First-principles data

- cubic AlAu (Pm-3m): MACE-MPA-0 (machine-learned potential) V/N 16.7 A^3/atom
- Na3TaNb2O9 (Amm2): MACE-MPA-0 (machine-learned potential) V/N 13.0 A^3/atom
- B-Ta2O5 (C2/c), at 4 GPa: DFT (PBEsol) V/N 11.6 A^3/atom [measured: Ta2O5 (Pmmm) at ambient pressure: volume = 12.73 Å³/atom (diffraction)]
- rock-salt NiO: MS2 (remark: not the ground state; doubtful) V/N 9.2 A^3/atom [measured: volume = 9.11 Å³/atom (diffraction)]
- monoclinic HMoTi (Cm): DFT (PBE) V/N 11.5 A^3/atom
- hexagonal MoN (P6_3/mmc), uniaxial strain ε = -1.5% along [0001]: PET-OMAD-S (machine-learned potential) V/N 9.8 A^3/atom [measured: unstrained MoN (P63mc): volume = 10.01 Å³/atom (diffraction)]
- rhombohedral Al3AsGa2P4 (R3m): DFT (PBE) V/N 21.4 A^3/atom
- trigonal ReSnTe4 (P3m1): rev-vdW-DF2 V/N 28.3 A^3/atom
- NaCl-type LaTe: PET-OMat-S (machine-learned potential) V/N 34.1 A^3/atom [measured: volume = 33.32 Å³/atom (diffraction)]
- trigonal Mo2S3Se (P3m1): GFN1-xTB (tight binding) (remark: doubtful: it relaxed to a cell whose proportions differ from the given one's by over 8%) V/N 18.4 A^3/atom
- tetragonal CNa2SZn2 (P4mm): SevenNet-l3i5 (machine-learned potential) V/N 17.7 A^3/atom
- monoclinic Ge4Se3Sn2Te3 (Cm): DFT (PBEsol) V/N 25.8 A^3/atom